First-principles data

Compound	Space group	Case	Functional	Remark	Result	expt.
In3PAs2	I-4m2	ε_biax = +3% in the (001) plane, all other strains zero	SevenNet-l3i5 (machine-learned potential)	without LO-TO splitting	top zone-centre optical mode 297 cm^-1	-
A15 Ti3Ir	-	-	r2SCAN meta-GGA	-	a 5.000 Å; density ρ 8.924 g cm⁻³; ⟨dNN⟩ 2.574 Å; d_min(Ti–first shell) 2.500 Å; distance from Ti to its farthest first-shell neighbor 3.062 Å	a = 5.009 Å (diffraction)
NaH4GaO4	P2/m	-	PBE+D3	-	volume 9.2 Å3/atom	-
SnSSe	-	sheet	PW91	-	calculated direct gap Eg,dir 1.342 eV	-
Co2NiAgAl4	Pmmm	-	DFT (PBE)	-	average DOS within approximately ±0.2 eV of the Fermi level 0.393 states/eV per atom; near-EF spin polarization -0.16 %; largest single-site spin moment (m_max) 0.611 μ_B	-
YLuAl2O6	I-42m	-	r2SCAN meta-GGA	-	lowest zone-center optical phonon frequency (negative if imaginary) -190.6 cm^-1	-
sylvanite (AuAgTe4)	-	uniaxial strain ε = +1.5% along [010]	r2SCAN meta-GGA	-	distance from Te to its farthest first-shell neighbor 3.397 Å; average lateral strain -0.325 %	-
InBSb2	R3m	at p = 1.5 GPa	optB88-vdW	-	volume 26.7 Å3/atom	-
YLiS2O8	Amm2	-	PBE0@PBE	-	calculated direct gap Eg,dir 8.181 eV	-
face-centered tetragonal In	-	-	r2SCAN+rVV10	-	average DOS within approximately ±0.2 eV of the Fermi level 0.417 states/eV per atom; mean Fermi velocity ⟨vF⟩ 15.99 10⁵ m/s; Drude plasma energy ħω_p averaged over directions 11.01 eV; intraband plasma energy for polarisation parallel to the basal plane 11.23 eV; Drude plasma frequency for light polarized along c 10.56 eV; orientation-averaged ρλ product 6.964 10⁻¹⁶ Ω m²	plasma energy 10.9 eV (unrestricted Drude plus two-Lorentz fit)
Zr5C2N3	C2/m	-	r2SCAN meta-GGA	-	calculated bandgap energy 0.00 eV	-
AlGaO3	R-3	-	PET-OMat-S (machine-learned potential)	-	volume 9.4 Å3/atom	-
PbCd2F6	I4/mmm	ε_biax = +3% in the (001) plane, all other strains zero	HSE06@PBE	-	calculated direct gap Eg,dir 4.686 eV	-
ordered Sr0.5Ca0.5PbS3	I-42m	-	DFT (PBEsol)	doubtful	average DOS within approximately ±0.2 eV of the Fermi level 0.077 states/eV per atom	-
4H-ZnS	-	-	DFT (PBEsol)	-	a 3.787 Å; lattice parameter c 12.40 Å; density ρ 4.204 g cm⁻³; ⟨dNN⟩ 2.320 Å	a = 3.82, c = 12.48 Å (4H); ZnS (phase not stated): density 4.09 g/cm³ (298 K, CVD)
AgCu3O8	Amm2	-	DFT (PBE)	-	volume 11.8 Å3/atom	-
Sn3ZnS2Se2	I4/mmm	-	DFT (PBE)	-	ΔEf -0.36 eV atom⁻¹	-
CdHgTe2	P3m1	+1% uniaxial strain along [11-20], other dimensions held	DFT (PBEsol)	without LO-TO splitting	top zone-centre optical mode 140 cm^-1	-
CdCO	I212121	+2% biaxial strain in the (001) plane	DFT (PBEsol)	-	distance from C to its farthest first-shell neighbor 1.431 Å; lattice strain perpendicular to the (001) planes -1.637 %	-
Nd2S3	P-3m1	-	DFT (PBEsol)	-	magnetic moment per atom 1.20 μB/atom	-
LuAsSe2Te2	P-6m2	-	DFT (PBE)	doubtful: it includes the strain energy of another functional's geometry	ΔEf -0.49 eV atom⁻¹	-
Li2HfTeO6	R3	-	MACE-MPA-0+D3(BJ) (machine-learned potential)	without LO-TO splitting	top zone-centre optical mode 780 cm^-1	-
Sc3InN4	R-3m	-	DFT (PBE)	-	density ρ 5.328 g cm⁻³; ⟨dNN⟩ 2.270 Å; a 3.240 Å; lattice parameter c 31.45 Å; ⟨dNN⟩ (In site, 6-fold coordination) 2.331 Å	-
LiSc2Pt	Fm-3m	-	SevenNet-0 (machine-learned potential)	-	volume 18.1 Å3/atom	-
TaVO4	Cmmm	-	PET-OMat-S (machine-learned potential)	-	volume 11.5 Å3/atom	-
ordered InP0.5As0.5	R-3m	-	PBE+D2	doubtful: it includes the strain energy of another functional's geometry	ΔEf 0.09 eV atom⁻¹	-
AgCuAl3	P3m1	-	LAK	-	average DOS within approximately ±0.2 eV of the Fermi level 0.231 states/eV per atom	-
L12 MnNi3	-	-0.5% isotropic strain within the (111) plane	DFT (PBEsol)	-	volume 10.7 Å3/atom	unstrained MnNi3 (Pm-3m): volume 11.60 Å³/atom (diffraction)
Ir3Pt	Pm-3m	-	DFT (PBEsol)	doubtful	mean Fermi velocity ⟨vF⟩ 4.637 10⁵ m/s	-
Ga3PSb2	P3m1	at p = 4.5 GPa	DFT (PBE)	-	volume strain εV -7.057 %	-
ReSTe	P-6m2	-	PBE+D3(BJ)	-	a 3.315 Å; lattice parameter c 12.73 Å; density ρ 9.482 g cm⁻³; ⟨dNN⟩ 2.554 Å; d_min(Re–first shell) 2.397 Å; distance from Re to its farthest first-shell neighbor 2.711 Å	-
Pt3NiTe4	R3m	-	MACE-MPA-0 (machine-learned potential)	doubtful: it includes the strain energy of another functional's geometry	ΔEf -0.32 eV atom⁻¹	-